{"compound": "PbCl2-type BaCl2", "method": "DFT-r2SCAN", "remark": "without LO-TO splitting", "highest optical phonon frequency at Γ [1/cm]": 204}
{"compound": "SbCl5", "space_group": "P63/mmc, hexagonal", "method": "r2SCAN+D4", "remark": "without LO-TO splitting", "highest optical phonon frequency at Γ [1/cm]": 383}
{"compound": "HgICl", "space_group": "Pmc21, orthorhombic", "method": "r2SCAN+D4", "remark": "without LO-TO splitting", "highest optical phonon frequency at Γ [1/cm]": 245}
{"compound": "Ag2ZnGeS4", "space_group": "Pmn21", "method": "r2SCAN+rVV10", "remark": "without LO-TO splitting", "highest optical phonon frequency at Γ [1/cm]": 398}
{"compound": "Lu2TiO5", "space_group": "P-1, triclinic", "method": "DFT-r2SCAN", "remark": "without LO-TO splitting", "highest optical phonon frequency at Γ [1/cm]": 791}
{"compound": "Na4HgP2", "space_group": "R-3m, rhombohedral", "method": "r2SCAN+rVV10", "remark": "without LO-TO splitting", "highest optical phonon frequency at Γ [1/cm]": 346, "experimental value": "highest zone-centre phonon = 350 cm⁻¹ (powder, far-infrared absorption)"}
{"compound": "LiBF4", "space_group": "P3121, trigonal", "method": "DFT-r2SCAN", "remark": "without LO-TO splitting", "highest optical phonon frequency at Γ [1/cm]": 1145}
{"compound": "Na2Sn2O3", "space_group": "P1, triclinic", "method": "DFT-r2SCAN", "remark": "without LO-TO splitting", "highest optical phonon frequency at Γ [1/cm]": 629}
{"compound": "AgSb2Se3Cl", "space_group": "C2/m, monoclinic", "method": "r2SCAN+rVV10", "remark": "without LO-TO splitting", "highest optical phonon frequency at Γ [1/cm]": 221}
{"compound": "K2Li2ZrTe4", "space_group": "C2/m", "method": "DFT-r2SCAN", "remark": "without LO-TO splitting", "highest optical phonon frequency at Γ [1/cm]": 365}
{"compound": "Li2PdF4", "space_group": "P-1, triclinic", "method": "DFT-r2SCAN", "remark": "without LO-TO splitting", "highest optical phonon frequency at Γ [1/cm]": 535}
{"compound": "ilmenite NaSbO3", "method": "r2SCAN+rVV10", "remark": "without LO-TO splitting", "highest optical phonon frequency at Γ [1/cm]": 666}